Calculated properties

## tetragonal ScZrIn [I4mm, #107]
DFT (PBEsol) results
bulk modulus K: 86 GPa

## cubic Hf3SiC [Pm-3m, #221]
DFT (PBEsol) results
bulk modulus K: 164 GPa

## cubic LaYAuZn [F-43m, #216]
PBEsol+SOC results
bulk modulus K: 72 GPa

## tetragonal MgMnCo2 [P4/mmm, #123]
DFT (r2SCAN) results
frequency of the lowest Γ-point optical mode (negative values denote imaginary frequencies): 190.3 1/cm

## monoclinic Hf3ZrSb2 [C2/m, #12]
optB88-vdW results
density of states N(E) averaged over approximately E_F ± 0.4 eV: 0.660 states/eV per atom

## Ba3SiSe5 [I4/mcm]
DFT (r2SCAN) results
E_f: -1.8 eV/atom

## chalcopyrite CdSnAs2 [I-42d, #122]
SOGGA results
average volume per atom: 28 Å³/atom

## rhombohedral K2InBiCl6 [R3, #146]
DFT (PBEsol) results
directional harmonic mean hole mass ⟨1/m_h*⟩⁻¹: 0.403 m0
shear modulus (VRH average): 5.15 GPa
Young's modulus E in the Hill approximation: 14.09 GPa
elastic stiffness c11: 26.68 GPa
elastic stiffness c12: 17.35 GPa

## monoclinic Sn5Se3Te2 [C2/m, #12]
DFT (PBEsol) results
bulk modulus K: 51 GPa

## body-centered tetragonal ZnO
MS-B86bl results
average volume per atom: 13 Å³/atom
expt.: ZnO (P63mc): volume 11.90 Å³/atom (293 K, diffraction)

## tetragonal TaGe2 [P4/nmm, #129]
r2SCAN+SOC results
E_f: -0.1 eV/atom

## orthorhombic Si4GeSn3 [Cmm2, #35]
DFT-LDA results
frequency of the lowest Γ-point optical mode (negative values denote imaginary frequencies): 59.86 1/cm